[DFT (r2SCAN)] orthorhombic CuPdAsSe2 (space group Cmc21): bulk modulus K = 92 GPa
[DFT (r2SCAN)] orthorhombic CaPtSn (space group Pnma): bulk modulus K = 89 GPa
[DFT (r2SCAN)] hexagonal barium monoaluminate (space group P63): bulk modulus K = 92 GPa
[DFT (r2SCAN)] cubic La31Ti (space group Pm-3m): bulk modulus K = 20 GPa
[DFT (r2SCAN)] orthorhombic Ti2B3 (space group Cmcm): bulk modulus K = 240 GPa
[r²SCAN+rVV10] orthorhombic Ca2ScO3 (space group Immm): bulk modulus K = 142 GPa
[DFT (r2SCAN)] Sc4Pd3Cu (space group P4/mmm): bulk modulus K = 115 GPa
[r²SCAN+rVV10] tetragonal Pd3Pt4Al (space group I4/mmm): bulk modulus K = 237 GPa
[DFT (r2SCAN)] tetragonal Y2MgGa2 (space group P4/mbm): bulk modulus K = 67 GPa
[DFT (r2SCAN)] orthorhombic Zr3SnN (space group Cmcm): bulk modulus K = 144 GPa
[DFT (r2SCAN)] hexagonal Ba3CoN3 (space group P63/m): bulk modulus K = 35 GPa
[r²SCAN+rVV10] MgZrO3 (space group R-3): bulk modulus K = 159 GPa
[DFT (r2SCAN)] BaPdGe2 (space group Cmcm): bulk modulus K = 67 GPa
[DFT (r2SCAN)] L12 Mn3Ge (space group Pm-3m): bulk modulus K = 84 GPa; vs measured: Mn3Ge (hexagonal, P63/mmc): bulk modulus 66 GPa (resonant ultrasound spectroscopy)
[r²SCAN+rVV10] cubic Hf2TcIn (space group Fm-3m): bulk modulus K = 158 GPa
[DFT (r2SCAN)] hexagonal Sr2Pd3 (space group P63/mmc): bulk modulus K = 63 GPa
[DFT (r2SCAN)] monoclinic Ag2InGaO4 (space group C2/m): bulk modulus K = 140 GPa
[r²SCAN+rVV10] TlCu4Se3 (space group P4/mmm): bulk modulus K = 56 GPa
[DFT (r2SCAN)] orthorhombic Zr3Mn2Ga6 (space group Pmmn): bulk modulus K = 103 GPa
[DFT (r2SCAN)] orthorhombic CsPtGe (space group Cmce): bulk modulus K = 41 GPa
[DFT (r2SCAN)] Pu2Si3 (space group Cmcm): bulk modulus K = 88 GPa
[r²SCAN+rVV10] tetragonal lithium hexafluoroplatinate(IV) (space group P42/mnm): bulk modulus K = 61 GPa
[DFT (r2SCAN)] monoclinic NaTc3P2 (space group C2/m): bulk modulus K = 74 GPa
[DFT (r2SCAN)] Ag2MgGeS4 (space group I-4): bulk modulus K = 60 GPa